First-principles data

CuCd2GaS4 [I-42m], (100)-plane biaxial strain: -3.6%; r2SCAN; lowest optical phonon at the zone centre (negative if imaginary) 57.75 cm⁻¹
SnSe2, sheet; PBE; lowest optical phonon at the zone centre (negative if imaginary) 105.8 cm⁻¹
Na2Au [I4/mcm]; LDA; lowest optical phonon at the zone centre (negative if imaginary) 69.56 cm⁻¹
HgBr (mercury(I) bromide) [I4/mmm]; PET-OMAD-S+D3(BJ) (machine-learned potential); lowest optical phonon at the zone centre (negative if imaginary) 32.43 cm⁻¹
YSc2AlN4 [R-3m]; MACE-MPA-0 (machine-learned potential); lowest optical phonon at the zone centre (negative if imaginary) 125.2 cm⁻¹
TiSi (titanium monosilicide) [Cmmm], under uniaxial strain of -2.4% in the [001] direction; PBEsol; lowest optical phonon at the zone centre (negative if imaginary) 150.0 cm⁻¹
TlIn2P3 [P3m1], +4.5% uniaxial strain along [1-100], other dimensions held; PBEsol; lowest optical phonon at the zone centre (negative if imaginary) 38.68 cm⁻¹
L12 TiPt3, (001)-plane biaxial strain: +2.4%; r2SCAN; lowest optical phonon at the zone centre (negative if imaginary) 80.54 cm⁻¹
ordered BaZr0.5Ti0.5O3 [Fm-3m], under uniaxial strain of +1.5% in the [110] direction; rigid-ion Morse (force field); lowest optical phonon at the zone centre (negative if imaginary) 116.2 cm⁻¹
HgZnSe2 [P3m1], +1.5% shear strain between [11-20] and [1-100]; PBEsol; lowest optical phonon at the zone centre (negative if imaginary) 28.38 cm⁻¹
ordered Cd0.5Zn0.5O [P3m1]; PBE; lowest optical phonon at the zone centre (negative if imaginary) 68.79 cm⁻¹
CoAg2Cu2 [R3m]; MACE-MPA-0 (machine-learned potential); lowest optical phonon at the zone centre (negative if imaginary) 48.11 cm⁻¹
Ge5Si [P3m1]; PBE; lowest optical phonon at the zone centre (negative if imaginary) 56.72 cm⁻¹
trigonal elemental selenium [P3221], under uniaxial strain of -2.25% in the [11-20] direction; PBE+D3(BJ); lowest optical phonon at the zone centre (negative if imaginary) 127.4 cm⁻¹
ZrSe2 [P-3m1], -1% uniaxial strain along [1-100]; GFN1-xTB (tight binding) (remark: doubtful: it relaxed to a cell whose proportions differ from the given one's by over 8%); lowest optical phonon at the zone centre (negative if imaginary) 127.6 cm⁻¹
YSc4InN6 [Cm], +2.4% [010]/[001] shear strain; PBEsol; lowest optical phonon at the zone centre (negative if imaginary) 117.8 cm⁻¹
Rh2NiCu [Cm]; PET-OMat-S (machine-learned potential); lowest optical phonon at the zone centre (negative if imaginary) 100.5 cm⁻¹
La5Pb3Br [P63/mcm]; PBEsol; lowest optical phonon at the zone centre (negative if imaginary) 35.14 cm⁻¹
HfTiS4 [P-4m2]; PET-OMat-S (machine-learned potential); lowest optical phonon at the zone centre (negative if imaginary) -106.9 cm⁻¹
CdS [P63mc], at 0.5 GPa; PBE; lowest optical phonon at the zone centre (negative if imaginary) 33.81 cm⁻¹
2H-aluminium phosphide, cell parameters taken from GaP; PBE; lowest optical phonon at the zone centre (negative if imaginary) 105.5 cm⁻¹; mean electronic relative permittivity 8.204 [measured: unstrained AlP (zinc-blende, F-43m): electronic permittivity 7.5]
InBNP [P3m1]; PBE; lowest optical phonon at the zone centre (negative if imaginary) 130.3 cm⁻¹
BaSrSnZrO6 [Pmmm]; PBEsol; lowest optical phonon at the zone centre (negative if imaginary) -87.73 cm⁻¹
AlNbO4 (aluminium niobate) [Cmmm]; LDA; lowest optical phonon at the zone centre (negative if imaginary) 58.44 cm⁻¹; mean electronic relative permittivity 5.143; long-wavelength refractive index (mean over directions) 2.268
LiSnTeSe [R3m]; PET-OMat-S (machine-learned potential); lowest optical phonon at the zone centre (negative if imaginary) 77.40 cm⁻¹
ordered InP0.2As0.8 [R3m]; SevenNet-0+D3(BJ) (machine-learned potential); lowest optical phonon at the zone centre (negative if imaginary) 30.29 cm⁻¹
fluorite-type cobalt disilicide, biaxially strained by -1.5% in the (111) plane, cell otherwise fixed; r2SCAN; lowest optical phonon at the zone centre (negative if imaginary) 356.6 cm⁻¹
ordered Ge0.3Si0.7 [R3m]; GFN1-xTB (tight binding); lowest optical phonon at the zone centre (negative if imaginary) 48.29 cm⁻¹
IrTe2 (iridium ditelluride) [P-3m1], (0001)-plane biaxial strain: +3%; optB88-vdW; lowest optical phonon at the zone centre (negative if imaginary) 101.1 cm⁻¹
Al6PAs5 [Pm]; PET-OMat-S (machine-learned potential); lowest optical phonon at the zone centre (negative if imaginary) 65.45 cm⁻¹
MnB2 (manganese diboride) [P6/mmm]; r2SCAN (remark: not the ground state; doubtful); lowest optical phonon at the zone centre (negative if imaginary) 340.7 cm⁻¹
YAlO3 [Imma]; PBEsol; lowest optical phonon at the zone centre (negative if imaginary) 118.5 cm⁻¹; mean electronic relative permittivity 4.259 [measured: YAlO3 (orthorhombic distorted perovskite (Pbnm), Pnma): electronic permittivity 3.677 (single crystal, along a, 300 K, spectroscopic ellipsometry)]